{"compound": "rhombohedral TbFeO3 (terbium orthoferrite)", "space_group": "R-3, rhombohedral", "method": "r2SCAN+U", "volume [Å3/atom]": 12.3, "lab value": "TbFeO3 (Pnma): volume 11.39 Å³/atom (diffraction)"}
{"compound": "monoclinic Ho3Sr2Se6", "space_group": "C2/m, monoclinic", "method": "r2SCAN meta-GGA", "ρph(300 K) along the best-conducting direction (r2SCAN) [micro-ohm cm]": 35.02}
{"compound": "orthorhombic SbAsSe3", "space_group": "Pnma, orthorhombic", "method": "HSE06+D3", "calculated direct band gap [eV]": 0.91, "ρ_calc [g cm⁻³]": 5.97, "energy above the convex hull of competing phases [meV atom⁻¹]": 9}
{"compound": "Mn4Fe3Al", "space_group": "Fmmm", "system": "(111) surface", "method": "r2SCAN meta-GGA", "γ_surf [J/m^2]": 1.92}
{"compound": "hexagonal NiSr2Si3", "space_group": "P-62m, hexagonal", "method": "r2SCAN meta-GGA", "ρ_calc [g cm⁻³]": 4.00, "energy above the convex hull of competing phases [meV atom⁻¹]": 39, "atomisation energy per atom [eV atom⁻¹]": 4.23, "density of states at the Fermi energy [per eV per atom]": 0.41}
{"compound": "(101) cristobalite-like germanium diselenide surface", "space_group": "I-42d, tetragonal", "method": "r2SCAN+rVV10", "γ_surf [J/m^2]": 0.55}
{"compound": "rhombohedral AlZr6O", "space_group": "R-3, rhombohedral", "method": "r2SCAN meta-GGA", "line resistivity at 8 nm linewidth and 300 K (square cross-section, r2SCAN with any spin-orbit coupling correction) [micro-ohm cm]": 87.3, "Drude transport lifetime τtr at T = 300 K [fs]": 7.13, "r2SCAN Ziman electron-phonon resistivity at 77 K, SOC-corrected where applicable [micro-ohm cm]": 16.91, "unscreened plasma frequency ωp from the r²SCAN functional [eV]": 2.55, "phonon-limited TCR at 300 K (r2SCAN, including any SOC correction) [% per K]": 0.362, "resistivity along the most resistive direction divided by that along the least resistive (r²SCAN, any spin-orbit correction included)": 1.79}
{"compound": "tetragonal CdCuAgSiSe4", "space_group": "I-4, tetragonal", "method": "r2SCAN meta-GGA", "ρ_calc [g cm⁻³]": 5.44, "energy above the convex hull of competing phases [meV atom⁻¹]": 1, "atomisation energy per atom [eV atom⁻¹]": 3.29}